compound, space group, method, remark, cell volume per atom [Å^3/atom], measured
Ge2STe, Cm, PET-OMAD-S (machine-learned potential), -, 23, -
CsSeO4, I41/amd, MACE-MPA-0 (machine-learned potential), doubtful: it relaxed to a cell whose proportions differ from the given one's by over 8%, 24, -
K4SeS, P4/mmm, r2SCAN, -, 36, -
Li3Cl2Br, Immm, PET-MAD-S 1.6 (machine-learned potential), -, 18, -
Ba2PbZr2TiO9, P3m1, PBE, -, 14, -
wurtzite HgTe, P63mc, PET-MAD-S 1.6 (machine-learned potential), -, 36, HgTe (F-43m): volume 33.85 Å³/atom (diffraction)
Al3Ni, Pm-3m, PBE, -, 14, -
MgCu2SnSe4, C2/m, PBE, -, 21, -
Cd2SSe, P4/mmm, PET-OMAD-S (machine-learned potential), -, 21, -
Si4GeC3, P-43m, PBEsol, -, 13, -
In2AsP, P3m1, WC, -, 27, -
SnSiO4, Cmmm, PET-MAD-S 1.6 (machine-learned potential), -, 10, -